Relaxed structures from a DFT study of Ni on W's site in WS2 (P63/mmc)

They can include metastable forms and reference structures, such as a clean host or a free molecule. Learned potentials proposed many of the starting structures, and made any amorphous part.

A periodic cell (NiS36W17), relaxed in DD-RSH-CAM with forces of up to 0.18 eV/Å left:
54
Lattice="9.5115 0 0 4.7557 8.2372 0 0 0 12.4942" pbc="T T T"
S 1.724 0.82 1.471
S 7.814 0.845 1.478
S 4.763 0.903 1.567
S 3.133 3.659 1.61
S 6.363 3.664 1.604
S 4.751 6.395 1.562
S 7.957 6.381 1.564
S 11.074 6.385 1.574
S 9.496 3.69 1.655
Ni 9.527 1.637 2.848
W 3.191 1.789 3.113
W 6.314 1.809 3.111
W 4.747 4.571 3.128
W 6.383 7.298 3.085
W 9.514 7.324 3.128
W 12.647 7.309 3.092
W 7.931 4.634 3.186
W 11.057 4.621 3.182
S 1.606 0.9 4.599
S 7.932 0.936 4.6
S 4.755 6.436 4.641
S 4.764 0.914 4.667
S 3.157 3.644 4.675
S 6.338 3.644 4.679
S 7.917 6.464 4.702
S 11.112 6.46 4.689
S 9.497 3.825 4.754
S 3.169 1.831 7.806
S 6.342 1.831 7.806
S 9.512 1.832 7.808
S 4.755 4.579 7.805
S 7.926 4.579 7.805
S 11.095 4.579 7.805
S 6.34 7.327 7.807
S 9.511 7.326 7.807
S 12.682 7.327 7.806
W 1.59 0.923 9.359
W 4.76 0.923 9.355
W 7.931 0.923 9.357
W 3.174 3.668 9.354
W 6.346 3.667 9.354
W 9.516 3.669 9.354
W 4.76 6.414 9.354
W 7.93 6.413 9.355
W 11.102 6.413 9.354
S 3.171 1.835 10.905
S 6.34 1.835 10.905
S 9.511 1.835 10.908
S 4.755 4.578 10.903
S 7.926 4.578 10.904
S 11.096 4.579 10.904
S 6.34 7.322 10.905
S 9.511 7.324 10.904
S 12.681 7.323 10.905

A periodic cell (NiS36W17, charge -1, net moment 5 μB), relaxed in DD-RSH-CAM with forces of up to 0.33 eV/Å left:
54
Lattice="9.5115 0 0 4.7557 8.2372 0 0 0 12.4942" pbc="T T T"
S 4.764 0.905 1.55
S 7.94 6.418 1.55
S 11.092 6.426 1.55
S 1.611 0.889 1.579
S 7.92 0.915 1.583
S 3.152 3.653 1.579
S 6.352 3.661 1.578
S 9.507 3.708 1.576
S 4.758 6.416 1.578
W 3.205 1.797 3.114
W 6.304 1.81 3.113
W 4.747 4.57 3.113
W 7.925 4.624 3.118
W 11.084 4.625 3.114
W 6.38 7.296 3.118
W 9.515 7.326 3.116
W 12.646 7.299 3.116
Ni 9.527 1.843 3.197
S 3.153 3.653 4.646
S 6.349 3.658 4.65
S 1.638 0.878 4.68
S 4.765 0.906 4.68
S 7.898 0.894 4.67
S 9.501 3.733 4.682
S 4.757 6.413 4.651
S 7.942 6.42 4.68
S 11.091 6.422 4.68
S 3.17 1.83 7.816
S 6.341 1.83 7.816
S 9.511 1.83 7.814
S 4.755 4.576 7.816
S 7.926 4.575 7.816
S 11.096 4.575 7.815
S 6.34 7.322 7.816
S 9.511 7.322 7.818
S 12.682 7.323 7.815
W 1.589 0.919 9.366
W 4.76 0.921 9.367
W 7.931 0.92 9.366
W 3.174 3.664 9.367
W 6.345 3.664 9.367
W 9.515 3.665 9.366
W 4.759 6.411 9.367
W 7.929 6.41 9.367
W 11.102 6.41 9.366
S 3.169 1.829 10.918
S 6.342 1.829 10.918
S 9.511 1.83 10.917
S 4.755 4.575 10.917
S 7.926 4.575 10.917
S 11.095 4.575 10.917
S 6.34 7.323 10.918
S 9.511 7.321 10.915
S 12.681 7.323 10.917

A periodic cell (NiS36W17, charge -2, net moment 4 μB), relaxed in DD-RSH-CAM with forces of up to 0.20 eV/Å left:
54
Lattice="9.5115 0 0 4.7557 8.2372 0 0 0 12.4942" pbc="T T T"
S 9.508 3.857 1.435
S 4.767 0.911 1.54
S 7.905 6.486 1.535
S 11.126 6.488 1.532
S 1.579 0.945 1.639
S 3.157 3.639 1.559
S 6.349 3.646 1.56
S 4.758 6.414 1.582
S 7.953 0.968 1.655
W 11.073 4.649 3.038
W 7.94 4.654 3.037
W 3.216 1.781 3.119
W 6.295 1.799 3.125
W 4.749 4.566 3.102
W 6.341 7.287 3.147
W 9.514 7.335 3.101
W 12.679 7.288 3.148
Ni 9.517 1.544 3.379
S 9.505 3.666 4.535
S 3.124 3.659 4.611
S 6.382 3.671 4.612
S 4.764 0.897 4.688
S 4.759 6.367 4.679
S 7.951 6.391 4.659
S 11.081 6.395 4.664
S 1.717 0.845 4.765
S 7.809 0.859 4.772
S 3.171 1.837 7.816
S 6.341 1.837 7.816
S 9.511 1.839 7.813
S 4.755 4.58 7.817
S 7.927 4.58 7.816
S 11.094 4.58 7.815
S 6.34 7.326 7.816
S 9.511 7.328 7.818
S 12.682 7.327 7.815
W 1.589 0.925 9.365
W 4.76 0.926 9.368
W 7.932 0.926 9.365
W 3.173 3.67 9.369
W 6.345 3.67 9.369
W 9.515 3.671 9.371
W 4.759 6.416 9.368
W 7.929 6.415 9.369
W 11.102 6.415 9.368
S 3.168 1.834 10.921
S 6.344 1.833 10.921
S 9.512 1.835 10.921
S 4.755 4.581 10.921
S 7.925 4.581 10.922
S 11.096 4.582 10.922
S 6.339 7.33 10.92
S 9.512 7.327 10.918
S 12.683 7.33 10.919

A periodic cell (NiS36W17, charge -3, net moment 3 μB), relaxed in DD-RSH-CAM with forces of up to 0.23 eV/Å left:
54
Lattice="9.5115 0 0 4.7557 8.2372 0 0 0 12.4942" pbc="T T T"
S 4.778 0.917 1.534
S 9.5 3.818 1.458
S 7.918 6.463 1.546
S 11.116 6.473 1.53
S 1.614 0.926 1.627
S 7.94 0.968 1.633
S 3.153 3.646 1.563
S 6.323 3.667 1.551
S 4.758 6.431 1.587
W 7.915 4.622 3.044
W 3.234 1.791 3.122
W 6.279 1.844 3.124
W 4.742 4.581 3.104
W 11.066 4.641 3.051
W 6.371 7.295 3.143
W 9.523 7.333 3.103
W 12.658 7.295 3.139
Ni 9.541 1.483 3.332
S 9.5 3.634 4.52
S 3.125 3.666 4.621
S 6.355 3.691 4.631
S 4.778 0.904 4.695
S 4.755 6.395 4.67
S 7.958 6.378 4.651
S 11.081 6.396 4.669
S 1.735 0.843 4.761
S 7.817 0.876 4.762
S 3.171 1.838 7.815
S 6.342 1.837 7.814
S 9.511 1.84 7.812
S 4.755 4.583 7.816
S 7.927 4.58 7.816
S 11.093 4.582 7.815
S 6.339 7.326 7.816
S 9.511 7.329 7.816
S 12.68 7.33 7.812
W 1.589 0.925 9.366
W 4.76 0.927 9.37
W 7.931 0.925 9.367
W 3.173 3.67 9.37
W 6.345 3.669 9.37
W 9.515 3.673 9.373
W 4.755 6.419 9.37
W 7.929 6.416 9.37
W 11.102 6.417 9.37
S 3.168 1.834 10.925
S 6.344 1.834 10.927
S 9.512 1.836 10.924
S 4.754 4.583 10.925
S 7.925 4.582 10.926
S 11.096 4.582 10.927
S 6.338 7.331 10.923
S 9.512 7.329 10.924
S 12.68 7.333 10.926

A periodic cell (NiS36W17, charge -4), relaxed in DD-RSH-CAM with forces of up to 0.26 eV/Å left:
54
Lattice="9.5115 0 0 4.7557 8.2372 0 0 0 12.4942" pbc="T T T"
S 7.835 0.816 1.507
S 9.548 3.776 1.514
S 4.748 0.904 1.574
S 3.198 3.64 1.607
S 6.363 3.662 1.578
S 4.807 6.425 1.619
S 7.949 6.425 1.584
S 11.096 6.398 1.552
S 1.586 0.914 1.701
Ni 9.227 1.982 2.977
W 6.31 1.81 3.112
W 4.785 4.568 3.138
W 7.944 4.603 3.112
W 11.141 4.617 3.125
W 9.534 7.307 3.139
W 12.644 7.25 3.121
W 3.233 1.811 3.175
W 6.424 7.295 3.186
S 7.932 0.859 4.635
S 9.555 3.675 4.64
S 1.708 0.842 4.749
S 4.81 0.898 4.708
S 6.385 3.647 4.662
S 3.195 3.664 4.684
S 4.779 6.412 4.679
S 7.991 6.368 4.702
S 11.107 6.395 4.706
S 3.186 1.835 7.826
S 6.345 1.772 7.782
S 9.507 1.839 7.826
S 4.784 4.582 7.838
S 11.099 4.565 7.823
S 9.529 7.315 7.813
S 12.686 7.319 7.822
S 6.343 7.353 7.819
S 7.899 4.589 7.851
W 1.597 0.933 9.373
W 4.783 0.899 9.376
W 7.915 0.908 9.377
W 6.345 3.54 9.375
W 3.186 3.665 9.375
W 9.51 3.667 9.377
W 11.11 6.401 9.374
W 4.779 6.452 9.375
W 7.937 6.476 9.374
S 3.184 1.834 10.924
S 9.509 1.837 10.926
S 4.784 4.582 10.911
S 7.897 4.59 10.899
S 11.102 4.566 10.925
S 9.531 7.313 10.937
S 12.687 7.316 10.927
S 6.343 7.355 10.93
S 6.343 1.773 10.97

A periodic cell (NiS36W17, charge -1, net moment 3 μB), relaxed in DD-RSH-CAM with forces of up to 0.13 eV/Å left:
54
Lattice="9.5115 0 0 4.7557 8.2372 0 0 0 12.4942" pbc="T T T"
S 9.497 3.834 1.485
S 7.923 6.465 1.544
S 4.759 0.91 1.57
S 3.163 3.645 1.575
S 6.348 3.648 1.577
S 4.756 6.432 1.603
S 11.111 6.455 1.564
S 1.601 0.915 1.656
S 7.921 0.943 1.662
W 3.204 1.791 3.138
W 6.295 1.802 3.141
W 4.752 4.573 3.122
W 11.077 4.616 3.07
W 7.926 4.651 3.07
W 9.508 7.323 3.123
W 6.376 7.284 3.16
W 12.657 7.294 3.159
Ni 9.519 1.605 3.377
S 3.137 3.661 4.641
S 6.374 3.666 4.642
S 9.493 3.682 4.585
S 4.757 0.898 4.699
S 4.757 6.391 4.691
S 7.958 6.388 4.692
S 11.074 6.379 4.674
S 1.71 0.834 4.758
S 7.81 0.853 4.761
S 3.171 1.835 7.835
S 6.34 1.835 7.835
S 9.511 1.836 7.832
S 4.755 4.579 7.835
S 7.927 4.579 7.834
S 11.095 4.579 7.833
S 6.341 7.324 7.835
S 9.512 7.326 7.836
S 12.682 7.324 7.834
W 1.589 0.923 9.383
W 4.76 0.924 9.385
W 7.931 0.923 9.383
W 3.174 3.668 9.386
W 6.346 3.669 9.386
W 9.516 3.669 9.386
W 4.76 6.414 9.385
W 7.93 6.413 9.386
W 11.102 6.413 9.385
S 3.168 1.832 10.936
S 6.343 1.832 10.936
S 9.512 1.833 10.935
S 4.755 4.579 10.935
S 7.926 4.579 10.935
S 11.097 4.579 10.937
S 6.34 7.327 10.935
S 9.512 7.325 10.934
S 12.682 7.327 10.935

A periodic cell (NiS36W17, charge -1, atomic moments summing to 0.8 μB), relaxed in r2SCAN+rVV10 with forces of up to 0.13 eV/Å left:
54
Lattice="9.5115 0 0 4.7557 8.2372 0 0 0 12.4942" pbc="T T T"
S 9.487 3.818 1.418
S 6.296 3.683 1.538
S 7.92 6.464 1.543
S 11.112 6.468 1.549
S 4.764 0.912 1.56
S 3.167 3.659 1.562
S 4.759 6.469 1.619
S 1.533 0.969 1.74
S 8.038 1.036 1.769
W 7.889 4.582 3.041
W 11.067 4.594 3.047
W 4.738 4.597 3.128
W 9.517 7.316 3.127
W 3.232 1.838 3.162
W 6.274 1.888 3.153
W 6.417 7.302 3.186
W 12.63 7.321 3.175
Ni 9.547 1.285 3.354
S 9.497 3.458 4.444
S 4.774 0.896 4.741
S 7.88 0.901 4.731
S 3.129 3.686 4.665
S 6.343 3.708 4.676
S 7.981 6.336 4.692
S 4.756 6.41 4.71
S 11.059 6.35 4.687
S 1.685 0.84 4.762
S 3.171 1.841 7.824
S 6.34 1.842 7.824
S 9.511 1.843 7.819
S 4.753 4.586 7.822
S 7.928 4.583 7.822
S 11.092 4.584 7.822
S 6.341 7.328 7.823
S 9.511 7.33 7.825
S 12.679 7.33 7.821
W 1.587 0.929 9.38
W 4.76 0.928 9.385
W 7.932 0.929 9.381
W 3.172 3.675 9.383
W 6.344 3.676 9.383
W 9.514 3.674 9.387
W 4.758 6.421 9.383
W 7.929 6.417 9.384
W 11.101 6.418 9.385
S 3.167 1.838 10.944
S 6.343 1.838 10.944
S 9.511 1.838 10.944
S 4.753 4.588 10.944
S 7.924 4.585 10.945
S 11.097 4.585 10.946
S 6.338 7.333 10.943
S 9.512 7.329 10.944
S 12.681 7.334 10.944
